First-principles data

HgSSnTe (No. 160) by r2SCAN meta-GGA => density of states within about 0.2 eV of the Fermi level 0.248 states/eV per atom
AsAu2Cu (No. 123) by PET-MAD-S 1.6 (machine-learned potential) => formation energy 0.15 eV/atom
chalcopyrite CdP2Sn by AK13 => hole mass (harmonic mean over directions) 0.281 m_e
Al4As4Bi3In3 (No. 160) by DFT (PBEsol) => volume 28.9 Å³/atom
LiAgPb2S3 (Cm), on the lattice of NaLiPb2S3 by r2SCAN meta-GGA => electron effective mass 0.39 m_e
CuIr3Zn4 (No. 69) by optB88-vdW => density of states within about 0.4 eV of the Fermi level 0.415 states/eV per atom
ferroelectric perovskite CdO3Ti (No. 33), -1.5% equibiaxial strain in (010) by DFT (PBEsol) => volume 10.8 Å³/atom [measured: unstrained CdO3Ti (Pna21): volume 11.03 Å³/atom (diffraction)]
Ag3AuSe6 (No. 2) by DFT (PBEsol) => volume 21.8 Å³/atom
Sn2TaZr3 (No. 164) by PET-OMAD-S (machine-learned potential) => elastic constant C44 23.40 GPa, Poisson's ratio (Hill average) 0.375, longitudinal speed of sound in a polycrystal 4.229 km/s, transverse speed of sound in a polycrystal 1.891 km/s, elastic Debye temperature 231.6 K
Ti5Mo4 (P-3m1), -1.2% biaxial strain in the (10-10) plane by HSE06 hybrid DFT => volume 15.8 Å³/atom
BiISe (No. 11) by rev-vdW-DF2 => calculated smallest direct gap 1.363 eV [measured: BiISe (Pnma): smallest direct gap 1.39 eV (film, room-temperature photoluminescence peak)]
Al3GaP2Sb2 (No. 8), +1% equibiaxial strain in (001) by DFT (PBEsol) => volume 24.7 Å³/atom